compound & symmetry & expt. & functional & result \\
\hline
AuScS₂ & R3̄m & - & r2SCANh & computed min. direct gap 2.92 eV; crystallographic density D_x 5.59 g/cm3 \\
LiCaBr₅ & Pnma & - & r²SCAN & computed min. direct gap 2.03 eV; bandgap calculated with spin–orbit coupling (SOC) 1.86 eV \\
cuprous oxide (Cu₂O) & C2/m & Cu2O (cubic, Pn-3m): band gap = 2.17 eV (298 K) & r2SCAN+U & computed min. direct gap 0.73 eV \\
ordered Ba₀.₈Sr₀.₂O & Cmcm & - & HSE06 & computed min. direct gap 3.45 eV; crystallographic density D_x 5.84 g/cm3; formation energy with respect to competing phases 18 meV per atom \\
ZnAlReN₄ & I4̄ & - & HSE06 & computed min. direct gap 2.54 eV; crystallographic density D_x 5.97 g/cm3; formation energy with respect to competing phases 217 meV per atom \\
ZnBe₄Te₅ & R3m & - & HSE06 & computed min. direct gap 3.33 eV \\
BaIn₄Se₇ & Pc & - & HSE06 & computed min. direct gap 2.09 eV \\
NaSnAs & R3m & NaSnAs (P63mc): smallest direct gap = 0.76 eV (powder, diffuse reflectance) & HSE06+D3 & computed min. direct gap 1.46 eV; crystallographic density D_x 4.61 g/cm3 \\